Computed values

rhodium(III) bromide [C2/m] / rev-vdW-DF2 / calculated band gap 1.01 eV
FeSc3O [Pm-3m], (111) biaxial strain, ε = -1.5% / GGA-PBEsol / calculated band gap 0.00 eV
Ge3Si2C [I-4m2], (001) biaxial strain, ε = +1% / LDA / calculated band gap 0.00 eV
In3Ga5P2As6 [R3m], +3.6% shear strain between [1-100] and [0001] / HSE06 / calculated band gap 0.63 eV
GaNb4Si [I422] / HSEsol+SOC / calculated band gap 0.00 eV
ZnHg4STe4 [Cm] / GGA-PBEsol / calculated band gap 0.00 eV
Hg5Mg3S6Se2 [P3m1] / HISS / calculated band gap 0.92 eV
Al2In3PAs4 [R3m] / HSE06 / calculated band gap 1.22 eV
Rb2SiCl6 [Fm-3m] / LDA / calculated band gap 2.81 eV
Ti3Mo2 [R-3m] / r2SCAN+SOC / calculated band gap 0.00 eV
cesium cadmium chloride [P63/mmc] / DD-r2SCANH / calculated band gap 7.02 eV [measured: CsCdCl3 (hexagonal perovskite, P63/mmc): optical gap = 5.13 eV (nanostructure, diffuse reflectance UV-vis)]
SrZrO3 [Pnma], +2% biaxial strain in the (001) plane / HISS / calculated band gap 5.96 eV
lithium antimonide [Fm-3m], +3.6% shear, axes [110] and [001] / RS-DDH / calculated band gap 1.14 eV [measured: unstrained Li3Sb (β, Fm-3m): band gap = 1.25 eV]
InAl2B2As5 [R3m], +3.38% shear strain between [11-20] and [0001] / LDA / calculated band gap 0.00 eV
Zn4BeSe2Te3 [Cm], pressure: 3 GPa / evGW0@r2SCAN / calculated band gap 2.79 eV
NiPt3Mn4 [P4/mmm] / HSE06 / calculated band gap 0.00 eV